First-principles data

PET-OMAD-S (machine-learned potential) predicts that Hg4Mg2SeTe5 (#8) has a mean atomic volume of 33.0 Å³ per atom. Experimentally, C2H6Br2SSe (P21/c) has a = 6.518, b = 6.895, c = 16.17 Å (single crystal, 100 K, single-crystal X-ray diffraction, on the paper's own axes). r2SCAN+D3(BJ) gives C2H6Br2SSe (P21/c) (at 1.5 GPa) a lattice constant a of 6.395 Å, a cell length b of 6.800 Å, a lattice parameter c of 15.38 Å, a D_calc of 3.060 g cm⁻³, an average distance from each atom to its closest neighbor of 1.493 Å and a shortest bond length from C to its first coordination sphere of 1.084 Å. GGA-PBEsol predicts that Al8N2P4SbAs (Amm2) (-2.25% uniaxial strain along [001]) has a mean density of states in a window of roughly ±0.4 eV centred on EF of 0.073 states/eV per atom, an energy relative to the unstrained structure of 1.934 meV per atom and a uniaxial tensile stress (negative in compression) of -1.408 GPa. When unstrained La3NbO7 (phase not stated) is measured, the band gap is 3.9 eV (powder). GGA-PBEsol gives La3NbO7 (#63) (+2.4% uniaxial strain along [010], other dimensions held) a computed band gap of 2.94 eV.